Calculated properties

| crystal | space group | case | functional | result | observed |
|---|---|---|---|---|---|
| manganese selenogallate | No. 121 | (001) biaxial strain, ε = -1.6% | DFT-LDA | maximum spin magnetic moment on a single atom 4.575 μ_B | unstrained MnGa2Se4 (I-4): ordered moment 4.8 μB (for Mn, neutron powder diffraction at 4.2 and 3 K) |
| cobalt(II) aluminate | No. 227 | - | DFT (PBE) | maximum spin magnetic moment on a single atom 2.668 μ_B | ordered moment 1.9 μB (spinel, for Co, 3 K, neutron powder diffraction) |
| silver manganese oxide AgMn4O8 | No. 166 | +1.6% [11-20] uniaxial strain | DFT (PBEsol) | maximum spin magnetic moment on a single atom 2.622 μ_B; elastic strain energy 2.045 meV per atom; uniaxial stress (tension positive) 3.592 GPa | - |
| molybdenum manganese nickel boride Mo3Mn2NiB | No. 227 | - | DFT (PBE) | maximum spin magnetic moment on a single atom 0.000 μ_B | - |